Simulation summary

LiBiTe2 (I41/amd) by hybrid DFT (HSE06) → calculated min. direct gap 0.71 eV
BeGaNS (P3m1), temperature: 300, grain: 20 by DFT (r2SCAN) → κL along c at 300 K (r2SCAN-BTE) 32.68 W/mK
BaFe2Se3 (Pmc21) by DFT (r2SCAN) → calculated min. direct gap 1.09 eV [observed: BaFe2Se3 (Pnma): band gap = 0.25 eV (single crystal, 300 K, optical conductivity onset from reflectivity)]
Li2CaTe2 (P-3m1) by r²SCANh → formation energy per atom -1.53 eV/atom
ScTiH6 (R-3m) by DFT (r2SCAN) → magnetic moment 0.14 μ_B/atom
γ′-TaCo3, double counting: fixed, bands: r2scan, kelvin: 600 by r²SCAN+DMFT at 600 K with a fixed double counting → sensitivity of the electrical resistivity to a factor-of-ten decrease in the assumed scattering rate 85 %
Cs2TeSe2 (Cmc21) by DFT (r2SCAN) → electronic part of the relative permittivity at the r²SCAN level 5.68
platinum(IV) sulfate (C2/m) by r²SCAN+rVV10 → bulk modulus 23 GPa
ScO (Fm-3m) by DFT (r2SCAN) → formation energy per atom -3.11 eV/atom
Li24B3As3(PO4)8 (P321) by an independent-particle absorption spectrum (r²SCAN, shifted to HSE06's gap) → calculated absorption onset relative to the band gap 0.00 eV, birefringence at 589 nm 0.329, 589 nm refractive index 1.87
NaTiOF3 (P21/c) by r²SCANh → optical permittivity ε_opt 2.77, frequency of the softest optical mode at the Brillouin-zone center 18 cm-1, highest zone-centre phonon wavenumber with the longitudinal-optical (LO) correction 1006 cm-1
CaCdF4 (I41/amd) by DFT (r2SCAN) → calculated density 4.78 g/cm³, decomposition energy (negative if stable) 2 meV per atom, cohesive energy 4.48 eV/atom
germanium difluoride (110) (P212121) by r²SCAN+D4 → surface formation energy 0.25 J m-2
RuPt2P6 (P-31m) by DFT (r2SCAN) → calculated density 7.79 g/cm³, decomposition energy (negative if stable) 319 meV per atom, cohesive energy 4.66 eV/atom, density of states at the Fermi level 0.57 per eV per atom
MgZnS2 (P-4m2) by r²SCAN+rVV10 → calculated bandgap 3.21 eV
La6YCd (Fm-3m) by DFT (PBEsol) → magnetic moment 0.00 μ_B/atom
ScSe2 (C2/m), temperature: 300 by DFT (r2SCAN) → lattice thermal conductivity along the most conductive direction at 300 K (BTE, r2SCAN) 7.64 W/mK, Tr(κL)/3 of the isotopically pure material at 300 K (BTE, r2SCAN functional) 5.87 W/mK, Γ_4ph/Γ_total of heat-carrying phonons at 300 K (r2SCAN, BTE) 7.7 %, mean free path above which phonons carry half of the heat at 300 K (Boltzmann transport, r²SCAN) 31.0 nm, lattice contribution to the thermal conductivity along a at 300 K (Boltzmann transport, r2SCAN functional) 2.81 W/mK, phonon thermal conductivity along b at 300 K from r²SCAN Boltzmann transport calculations 7.64 W/mK
CoCr(BO3)2 (R-3), temperature: 300 by r²SCAN+U → relative weight of four-phonon processes in the scattering of heat-conducting phonons at 300 K (r2SCAN+U Boltzmann transport) 2.3 %, mean free path at which the normalized cumulative κph reaches 0.5 at 300 K in r²SCAN+U BTE calculations 78.2 nm
double perovskite bismuth nickel manganese oxide (P21/c) by r²SCAN+U → calculated min. direct gap 1.20 eV
Li2Ba3Fe4As6 (C2/m) by r²SCAN+DMFT at 600 K with no U on the anions and a fixed double counting, paramagnetic, from the conductivity under 0.5 eV (remark: as a metal, which may be false) → effective plasma frequency ωp from the DMFT optical spectral weight below 0.5 eV 2.22 eV
Ba3LaTi4O12 (P63/mmc) by r²SCAN+DMFT at 600 K with no U on the anions, paramagnetic, from the conductivity under 0.5 eV → effective plasma frequency ωp from the DMFT optical spectral weight below 0.5 eV 1.87 eV
La3Ti2Ge4N11 (P4bm) by DFT (r2SCAN) → calculated min. direct gap 2.84 eV
LiNbSiO5 (Pnma) by DFT (r2SCAN) → mean atomic volume 11.5 Å3/atom
Nb2SiTe4 (P-1) by r²SCAN+rVV10 → G-modulus 28 GPa, E-modulus 68 GPa